First-principles data

At the SevenNet-l3i5 (machine-learned potential) level, SnTlCsF6 [No. 149] shows a bulk modulus B of 16 GPa. According to SevenNet-l3i5 (machine-learned potential), NbTaInC [P-3m1] (on the lattice of NbVInC) has a bulk modulus B of 218 GPa. At the PET-OMat-S (machine-learned potential) level, Al2Ru [No. 62] shows a bulk modulus B of 158 GPa. At the DFT-PBEsol level, HfBi2BaO6 [No. 146] (remark: doubtful: the cell is unstable against strain in DFT) shows a bulk modulus B of 100 GPa. At the SevenNet-l3i5 (machine-learned potential) level, CuNi2Ca2 [No. 71] shows a bulk modulus B of 65 GPa. According to SevenNet-l3i5 (machine-learned potential), YAsO4 [P21/c] has a bulk modulus B of 160 GPa. In experiments on YAsO4 (zircon, I41/amd), the bulk modulus is 142 GPa (powder, 300 K, high-pressure XRD). At the DFT-PBEsol level, ZnHg4SeTe4 [No. 8] (using the Cd4ZnSeTe4 cell parameters) shows a bulk modulus B of 47 GPa. At the DFT-r2SCAN level, La5BaSe8 [No. 82] shows a bulk modulus B of 61 GPa. At the PET-OMat-S (machine-learned potential) level, Pd2Ni5Mn [No. 139] shows a bulk modulus B of 175 GPa. At the MACE-MPA-0 (machine-learned potential) level, inverse Heusler CoFe2Si shows a bulk modulus B of 218 GPa. At the DFT-HSE06 level, Sc2Ni3 [Cmce] shows a bulk modulus B of 125 GPa. According to DFT-PBEsol, MnAg3 [I4/mmm] (remark: not the ground state) has a bulk modulus B of 115 GPa. At the HSE12 level, ZnSc2O [R-3m] shows a bulk modulus B of 109 GPa. According to MACE-MPA-0 (machine-learned potential), Ta2FeKO6 [No. 225] (remark: not the ground state) has a bulk modulus B of 187 GPa. At the MACE-MPA-0 (machine-learned potential) level, ordered Sn0.1Si0.4Ge0.5 [No. 44] shows a bulk modulus B of 74 GPa. At the DFT-PBEsol level, CuTi4Te8 [No. 216] shows a bulk modulus B of 52 GPa. At the DFT-HSE06 level, Bi2NiRuHf2 [No. 122] shows a bulk modulus B of 134 GPa. According to PET-OMAD-S (machine-learned potential), ZrNb2MoSi4 [R-3m] has a bulk modulus B of 146 GPa. At the DFT (LDA) level, ScSiSe3 [No. 162] shows a bulk modulus B of 33 GPa. At the PET-OMat-S (machine-learned potential) level, AlCr2TaC2 [No. 194] shows a bulk modulus B of 161 GPa. According to CHGNet 0.3.0 (machine-learned potential), Fe2Ba2OSe2F2 [No. 139] has a bulk modulus B of 51 GPa. At the SevenNet-0 (machine-learned potential) level, YBaO6I [No. 149] shows a bulk modulus B of 70 GPa. According to DFT-PBEsol, WCr6Si [No. 200] has a bulk modulus B of 265 GPa. According to PET-OMAD-S+D3(BJ) (machine-learned potential), Bi7SbSe12 [No. 6] has a bulk modulus B of 49 GPa. At the EAM (force field) level, Ni4Pt5 [No. 12] shows a bulk modulus B of 222 GPa. According to DFT-PBEsol, MnCa2SbO6 [No. 12] (remark: not the ground state) has a bulk modulus B of 145 GPa. At the PET-MAD-S 1.6 (machine-learned potential) level, BiPbAu6 [No. 25] (remark: doubtful: it relaxed to a cell whose proportions differ from the given one's by over 8%) shows a bulk modulus B of 87 GPa. According to SevenNet-l3i5 (machine-learned potential), PdPt4 [C2/m] has a bulk modulus B of 234 GPa. According to DFT-PBEsol, Sc2SbS [No. 166] (using the Sc2BiS cell parameters) has a bulk modulus B of 76 GPa. According to MACE-MPA-0 (machine-learned potential), RuKO3 [No. 148] has a bulk modulus B of 60 GPa. At the DFT-PBEsol level, NaHF2 [No. 166] shows a bulk modulus B of 34 GPa. At the MACE-MPA-0 (machine-learned potential) level, MoTi2CrN4 [No. 160] shows a bulk modulus B of 260 GPa.